DFT results

Task: estimate the PET-MAD, Reuss's bound at 300 K, on a structure that the potential relaxed and DFT didn't result for Nb₂CAs MAX phase.
Answer: B_0 183 GPa
Measurements on Nb2CAs (P63/mmc) find a bulk modulus of 224 GPa (295 K, synchrotron X-ray diffraction in a diamond anvil cell to 41 GPa).

Task: estimate the DFT (r2SCAN) result for scheelite-type calcium molybdate (I4₁/a).
Answer: B_0 85 GPa
Measurements on it find a bulk modulus of 83 GPa.

Task: estimate the BEEF-vdW result for Re₂C (P6₃/mmc).
Answer: B_0 393 GPa
Experiment gives it a bulk modulus of 375 GPa (single crystal, single-crystal XRD under compression).

Task: estimate the r2SCAN0 result for tephroite (manganese(II) orthosilicate).
Answer: B_0 136 GPa
In experiments on it, the bulk modulus is 128.8 GPa (ultrasonic resonance).

Task: estimate the hybrid DFT (HSE06) result for RuB2-type osmium diboride.
Answer: B_0 339 GPa
Experiment gives it a bulk modulus of 365 GPa (X-ray diffraction under pressure).

Task: estimate the r2SCAN+D3 result for Ba4Ru3O10 (Cmce).
Answer: B_0 112 GPa
Measurements on it find a bulk modulus of 113.3 GPa (X-ray diffraction to 5.4 GPa).

Q: What does DFT (PBEsol) give for zinc-blende aluminium phosphide?
A: The B_0 is 87 GPa.
In the lab, it shows a bulk modulus of 95 GPa.

Task: estimate the RPBE result for half-Heusler hafnium nickel tin.
Answer: B_0 119 GPa